First-principles data

CrB-type tungsten monoboride (+1.6% uniaxial deformation along [010]) was studied in HISS+SOC, where its mean atomic volume equals 10 Å3/atom. In experiments on unstrained WB (I41/amd), the volume is 10.27 Å³/atom (diffraction).
CdMgSTe (I$\bar{4}$m2, No. 119) was studied in PBEsol, where its mean atomic volume equals 23 Å3/atom.
Within PBEsol, CdHg$_3$Te$_4$ (Pmn2$_1$, No. 31) (biaxially strained by -1.5% in the (001) plane) is found to have a mean atomic volume of 34 Å3/atom.
KLaO2 (P63/mmc) (at 10 GPa) was studied in HSE06, where its mean atomic volume equals 17 Å3/atom. When KLaO2 (R-3m) at ambient pressure is measured, the volume is 18.49 Å³/atom (diffraction).
Within BEEF-vdW, MgPbSnTe3 (P3m1) is found to have a mean atomic volume of 33 Å3/atom.
Within PBEsol, ZrNi$_2$Ge (P6$_3$/mmc, No. 194) (biaxially strained by +1.6% in the (0001) plane) is found to have a mean atomic volume of 14 Å3/atom.
Within r2SCAN, IrNiSi (P4/nmm, No. 129) is found to have a mean atomic volume of 12 Å3/atom.
Within CHGNet 0.3.0 (machine-learned potential), Sr2FeZnO6 (Fm-3m) (remark: doubtful: the cell's symmetry or starting geometry may have kept it from a lower structure) is found to have a mean atomic volume of 12 Å3/atom.